Calculated properties

We ran r2SCAN+U on KFeO2 [C2] and found that its average volume per atom is 17.9 Å^3/atom. In experiments on KFeO2 (Pbca), the volume is 15.55 Å³/atom (diffraction).
We ran DFT-PBE on CoGaH5Li [No. 129] and found that its average volume per atom is 7.3 Å^3/atom.
When Cl3CoTl [No. 221] is calculated with r2SCAN+U, the average volume per atom is 23.5 Å^3/atom.
When MnP-type FeS [Pnma] is calculated with DFT (r2SCAN), the average volume per atom is 14.7 Å^3/atom. As measured, FeS (P-62c) has a volume of 15.11 Å³/atom (diffraction).
When Br6Hg3Sc [No. 12] is calculated with r2SCAN+rVV10, the average volume per atom is 29.9 Å^3/atom.
When LiBO2 [P21/c] is calculated with DFT (r2SCAN), the average volume per atom is 9.2 Å^3/atom. When LiBO2 (P21/c) is measured, the volume is 9.26 Å³/atom (diffraction).
We ran DFT (r2SCAN) on LiSr2SiO4F [P21/m] and found that its average volume per atom is 12.6 Å^3/atom.
When AgCrP2S6 [No. 13] is calculated with r2SCAN+rVV10, the average volume per atom is 20.3 Å^3/atom. When AgCrP2S6 (P2/c) is measured, the volume is 20.25 Å³/atom (293 K, diffraction).
We ran HSE06+D3 on CdZnCl4 [P2/m] and found that its average volume per atom is 24.6 Å^3/atom.
We ran DFT (r2SCAN) on CaNiSbH [Pnma] and found that its average volume per atom is 16.0 Å^3/atom.
We ran r2SCAN+U on F18Na5Ni3 [No. 149] and found that its average volume per atom is 12.3 Å^3/atom.
We ran r2SCAN+rVV10 on CdTeO3 [Aem2] and found that its average volume per atom is 14.1 Å^3/atom. When CdTeO3 (Pnma) is measured, the volume is 14.95 Å³/atom (293 K, diffraction).
When BeF2 [No. 82] is calculated with DFT (r2SCAN), the average volume per atom is 18.5 Å^3/atom. When BeF2 (P6222) is measured, the volume is 12.43 Å³/atom (diffraction).
When Rb2AlS2I [Cmmm] is calculated with HSEsol, the average volume per atom is 38.1 Å^3/atom.
When Ag2LiPS4 [No. 23] is calculated with r2SCAN+rVV10, the average volume per atom is 19.6 Å^3/atom.
We ran r2SCAN+rVV10 on I6K2Mn [No. 14] and found that its average volume per atom is 37.2 Å^3/atom.